DFT results

1. gallium sesquioxide, (100)-cut slab, ~12 Å thick, outermost Ga replaced by Al: DFT (LDA) calculated band gap 2.43 eV
2. S1 Se2 Sn1 Te1 Zr1, 2D form: DFT-PBE calculated band gap 0.00 eV
3. magnesium monoxide: r2SCAN+D4 calculated band gap 5.77 eV [measured: band gap = 7.8 eV (rock-salt, approximate)]
4. tetragonal Ge1 Sc2 Se4 in I-4m2: r2SCAN0 calculated band gap 2.21 eV
5. orthorhombic Co1 Fe1 Ni1 (100) in Imm2, 3.7 Å slab: DFT-PBE calculated band gap 0.00 eV
6. lead monoselenide, 2D form: DFT-r2SCAN calculated band gap 1.56 eV
7. CsCl-type RbBr in Pm-3m, (110) surface, 8.6 Å film: PBE0@PBE calculated band gap 5.51 eV [measured: bulk RbBr (NaCl structure, Fm-3m): band gap = 7.2 eV]
8. orthorhombic ordered W0.5Mo0.5Te2 in Pmmn, 2D form, 1L: HSE06@PBE calculated band gap 1.57 eV
9. monoclinic ordered Hf0.5Zr0.5S2 in C2/m: r2SCAN+rVV10 calculated band gap 1.02 eV
10. germanium (111), film thickness: 13.3 Å, termination: H: DFT-r2SCAN calculated band gap 0.52 eV
11. cubic elemental ruthenium (111) in Fm-3m, 8.8 Å slab: DFT-PBE calculated band gap 0.00 eV [measured: bulk Ru (hexagonal, P63/mmc): band gap = 0 eV (a metal, no gap)]
12. monoclinic Pd1 Pt5 Si3 in C2: DFT-r2SCAN calculated band gap 0.00 eV
13. orthorhombic Co1 Fe1 (001) in Imma, 8.1 Å slab: DFT-PBE calculated band gap 0.00 eV [measured: bulk Co1 Fe1 (phase not stated): band gap = 0 eV (metallic, no gap)]
14. ZnS, (110) film, about 10 Å thick: HSE06+D3(BJ) calculated band gap 3.66 eV
15. trigonal Al3 As2 Sb1 in P3m1: DFT-PBEsol calculated band gap 0.65 eV
16. rhombohedral Cd1 Hg1 S1 Se1 (11-20) in R3m, 6.5 Å slab: DFT-HSE06 calculated band gap 1.99 eV
17. tetragonal Ga1 P1 Se4 (100) in I-4, 9.0 Å slab: HSE06@PBE calculated band gap 2.10 eV
18. trigonal Mg1 S2 Se2 Zn3 (11-20) in P3m1, 10.0 Å slab: PBE0@PBE calculated band gap 3.88 eV
19. tetragonal B1 O4 Sb1 in I-4: HSE06@PBE calculated band gap 4.63 eV
20. rhombohedral sodium tetrafluoroscandate in R-3m: DFT-PBEsol calculated band gap 6.15 eV
21. zinc telluride (110), 8.7 Å slab: DFT-PBE calculated band gap 1.76 eV [measured: bulk ZnTe (zinc blende, F-43m): band gap = 2.25 eV]
22. monoclinic molybdenum sulfoselenide in Pm, 2D form, 2 monolayers: LDA+SOC calculated band gap 1.00 eV [measured: MoSeS (P3m1): optical gap = 1.68 eV (film, 1 layer, photoluminescence)]
23. tetradymite (Bi2Te2S): LDA (VWN) calculated band gap 0.25 eV [measured: band gap = 0.22 eV (polycrystal, from the Seebeck coefficient against temperature)]
24. monoclinic Ge3 Si2 Sn1 (010) in Cm, film thickness: 6.1 Å, termination: H: DFT-PBE calculated band gap 1.45 eV
25. Zr3TiO8 in P-43m: DFT-HSE06 calculated band gap 5.08 eV
26. tetragonal C5 Hf1 Si4 (100) in I-4, 3.5 Å slab: DFT-PBEsol calculated band gap 0.00 eV
27. M'-yttrium orthotantalate (010), 10.8 Å slab: DFT-PBEsol calculated band gap 4.13 eV [measured: bulk YTaO4 (P2/c): band gap = 5.1 eV (powder, absorption edge and luminescence excitation)]
28. cubic O1 S3 Zn4 in P-43m: LDA+U calculated band gap 1.02 eV
29. RuSeTe in Pmn21, (100) surface, 3.9 Å film: DFT (LDA) calculated band gap 0.00 eV
30. Cr3S4-type tricobalt tetraselenide (001), 10.6 Å slab: rSCAN calculated band gap 0.00 eV
31. orthorhombic lanthanum scandium oxide in Pnma: DFT-PBEsol calculated band gap 3.93 eV [measured: band gap = 6.0 eV (onset of optical conductivity)]
32. CaAl2Si2-type BaCd2As2 (10-11), 7.1 Å slab: DFT-HSE06 calculated band gap 1.39 eV [measured: bulk BaCd2As2 (CaAl2Si2-type trigonal, P-3m1): band gap = 0.4 eV (ceramic, four-probe electrical resistivity versus temperature)]